Computed values

formula & space group & case & expt. & theory & remark & result \\
\hline
SiO2 & Pccn & +1.6% biaxial strain in the (100) plane, other dimensions held & - & MACE-MPA-0 (machine-learned potential) & - & strain energy 5.992 meV per atom; average of the two in-plane principal stresses (tension taken as positive) 4.205 GPa \\
SrCaTi2O6 & P4/mmm & at 8 GPa & - & DFT (PBE) & - & volume 11.5 A^3/atom \\
Sn2Mo2S7Se & Pm & - & - & DFT (PBE) & - & D(E) averaged from about 0.4 eV below to about 0.4 eV above E$_F$ 0.352 states/eV per atom \\
PrBi2O4I & P4/mmm & +0.5% uniaxial strain along [100] & - & SevenNet-l3i5 (machine-learned potential) & - & strain energy 0.163 meV per atom; uniaxial stress σ (positive in tension) 0.523 GPa \\
trigonal Ge$_4$Si$_3$C & P3m1 & - & - & optB88-vdW & - & volume 19.9 A^3/atom \\
B19 TiPd & Pmma & +4.5% [010] uniaxial strain & unstrained TiPd (Pm-3m): volume = 16.08 Å³/atom (diffraction) & PET-MAD-S 1.6 (machine-learned potential) & - & volume 15.7 A^3/atom \\
stannite Cu$_2$CdSnSe$_4$ & I$\bar{4}$2m & -2.4% equibiaxial strain in (001), other strain components zero & - & DFT (PBEsol) & - & average nearest-neighbor distance 2.407 angstrom; shortest Cu–neighbor distance in the first coordination shell 2.350 angstrom; maximum first-shell bond length around copper 2.350 angstrom \\
WSSe & P-6m2 & -2% biaxial strain in the (0001) plane & - & PBE+D3(BJ) & doubtful & hole effective mass m$_h$* harmonically averaged over directions 0.640 m_e \\
trigonal Fe$_3$Pd$_4$Ni$_2$Si$_3$ & P$\bar{3}$m1 & fixed Fe$_3$Co$_4$Ni$_2$Si$_3$ cell & - & DFT (PBE) & - & spin polarization ratio near the Fermi energy -46.94 %; largest local magnetic moment (spin contribution) 2.140 Bohr magnetons \\
Hf$_3$VSe$_8$ & - & sheet & - & revPBE & doubtful & work function φ 5.10 eV \\
orthorhombic RuCo$_2$NiSi$_8$ & Pmmm & - & - & PET-OMat-S (machine-learned potential) & - & E$_f$ -0.39 eV per atom \\
trigonal In$_3$GaTe$_2$Se$_2$ & P3m1 & +0.5% equibiaxial strain in (0001) & - & PBE+D3(BJ) & - & strain energy 0.207 meV per atom; average of the two in-plane principal stresses (tension taken as positive) 0.342 GPa \\
CuPt-ordered InGaP$_2$ & - & +3% equibiaxial strain in (0001) & unstrained InGaP2 (alloy, F-43m): highest zone-centre phonon = 372 cm⁻¹ (infrared transmission) & GFN1-xTB (tight binding) & without LO-TO splitting & highest optical phonon frequency at Γ 332 cm-1 \\
MoSSe & - & sheet & - & DFT (PBE) & doubtful & ionization potential (IP) 5.28 eV \\
rhombohedral Tl$_2$ClBr & R$\bar{3}$m & - & - & DFT (PBEsol) & - & volume 33.2 A^3/atom \\
trigonal GaAlN$_2$ & P3m1 & -1% [1$\bar{1}$00] uniaxial strain & - & DFT (PBE) & - & hole effective mass m$_h$* harmonically averaged over directions 0.606 m_e; strain energy 1.075 meV per atom; uniaxial stress σ (positive in tension) -2.978 GPa \\
zinc blende InSb & - & external pressure of 2 GPa & InSb (sphalerite, F-43m) at ambient pressure: band gap = 0.18 eV (at Γ) & B3LYP & doubtful: the run may have ended in a false, metastable or unconverged electronic or spin state & theoretical electronic band gap 0.00 eV \\
rhombohedral InAl$_3$O$_6$ & R32 & +2% equibiaxial strain in (0001) & - & HSE06@PBE & - & theoretical minimum direct band gap 5.238 eV \\
Pb2ZrHfO6 & Fm-3m & - & - & HSE06@PBE & - & theoretical minimum direct band gap 3.510 eV \\
tetragonal Hf$_2$Ge & I4/mcm & - & band gap = 0 eV (metallic, no gap) & DFT (PBE) & - & theoretical electronic band gap 0.00 eV \\
MnZrO3 & R3c & - & - & DFT (PBE) & - & magnetic moment 0.00 μ_B/atom \\
D022 TaAl3 & I4/mmm & - & density = 7.02 g/cm³ (given as specific gravity), a = 3.84 Å (tI8) & DFT (PBEsol) & - & density 6.950 g/cm3; average nearest-neighbor distance 2.712 angstrom; cell parameter a 3.835 angstrom; lattice parameter c 8.510 angstrom; average nearest-neighbor distance at the 12-coordinate Ta site 2.813 angstrom \\
trigonal CaCdCo$_5$Zn$_5$ & P3m1 & - & - & MACE-MPA-0 (machine-learned potential) & - & elastic stiffness constant C$_{44}$ 37.50 GPa \\
HfZrO4 & P-4m2 & +1.6% biaxial strain in the (001) plane & - & DFT (PBE) & - & volume 11.6 A^3/atom \\